## LaNi₂Si₃ (P6/mmm, No. 191), (0001) plane strained biaxially by +0.8%
PET-OMAD-S (machine-learned potential) results
mean atomic volume: 14.8 Å3/atom

## TiNbSi₄ (Amm2, No. 38)
WC results
mean density of states in a window of roughly ±0.2 eV centred on EF: 0.404 states/eV per atom

## K₄GaTaCl₁₂ (R3̄m, No. 166)
PET-MAD-S 1.6 (machine-learned potential) results
mean atomic volume: 27.7 Å3/atom

## SnPbSi2Ge4 (I-4), -2% biaxial strain in the (001) plane
GGA-PBE results
elastic strain energy: 6.652 meV/atom
avg. in-plane stress (+ = tension): -2.082 GPa

## MoSSe (P63mc), +0.8% uniaxial strain along [1-100]
PBE+D3(BJ) results
remark: doubtful
CBM effective mass: 0.56 mₑ

## SnBiSbTe₄, 2D sheet, +1% in-plane uniaxial strain perpendicular to the shortest lattice vector
LDA results
E_vac − E_VBM: 5.32 eV

## Fe₇Ge₄ (P6̄m2, No. 187), (112̄0) plane strained biaxially by +1%
rev-vdW-DF2 results
magnetic moment per atom: 1.15 μB/atom

## HfSe (P-6m2), on the lattice of HfS
GGA-PBEsol results
mean density of states in a window of roughly ±0.2 eV centred on EF: 0.082 states/eV per atom

## Hf₃Mo₃C₂N₄ (P3m1, No. 156)
LDA results
mean density of states in a window of roughly ±0.4 eV centred on EF: 0.405 states/eV per atom

## ordered Hf₀.₂₅Zr₀.₂₅Ti₀.₅Si (Pmmm, No. 47)
rSCAN results
remark: doubtful: it includes the strain energy of another functional's geometry
heat of formation: -0.49 eV/atom

## HgCdSeTe (P4/mmm)
GGA-PBEsol results
heat of formation: -0.20 eV/atom

## CaSc₂ZrO₆ (I4̄2m, No. 121)
SevenNet-l3i5 (machine-learned potential) results
wavenumber of the lowest-lying optical phonon at the Brillouin zone centre (negative if imaginary): -265.8 1/cm

## BiOCl, sheet
GGA-PBE results
E_vac − E_VBM: 7.76 eV

## L12 Fe3Ga (Pm-3m), -2.4% uniaxial strain along [001]
GGA-PBE results
magnetic moment per atom: 1.75 μB/atom

## HfRhGe (P-62m), +2% biaxial strain in the (0001) plane
r²SCAN results
mean atomic volume: 16.5 Å3/atom

## D03 triiron silicide, 5 GPa
GGA-PBE results
mean atomic volume: 10.7 Å3/atom
experimental value: Fe3Si (Fm-3m) at ambient pressure: volume = 11.34 Å³/atom (diffraction)

## R8 Si (R-3)
Tersoff (force field) results
remark: without LO-TO splitting
highest-frequency Γ mode without LO–TO splitting: 517 1/cm
experimental value: Si (Fd-3m): highest zone-centre phonon = 523 cm⁻¹ (298 K, Raman scattering)

## TiSiC2 (R3m)
TPSS results
calculated minimum direct energy gap: 1.386 eV

## NaInB2C2 (P-3m1), at 6 GPa
PET-OMat-S (machine-learned potential) results
mean atomic volume: 10.5 Å3/atom

## ReSTe, sheet
revPBE results
mean density of states in a window of roughly ±0.2 eV centred on EF: 0.872 states/eV per atom

## LaAgZnAs₂ (P3m1, No. 156), under +5.4% shear between [11̄00] and [0001]
MACE-MPA-0 (machine-learned potential) results
remark: without LO-TO splitting
highest-frequency Γ mode without LO–TO splitting: 178 1/cm

## Na₂AlBC₂ (P6̄m2, No. 187)
GGA-PBEsol results
mass density: 2.391 g/cm3
unit-cell parameter c: 8.662 angstrom

## InSc3O6 (Cm)
GGA-PBE results
heat of formation: -2.98 eV/atom

## platinum diarsenide (Pnnm, No. 58)
GGA-PBE results
mean atomic volume: 19.3 Å3/atom
experimental value: PtAs2 (Pa-3): volume = 17.71 Å³/atom (diffraction)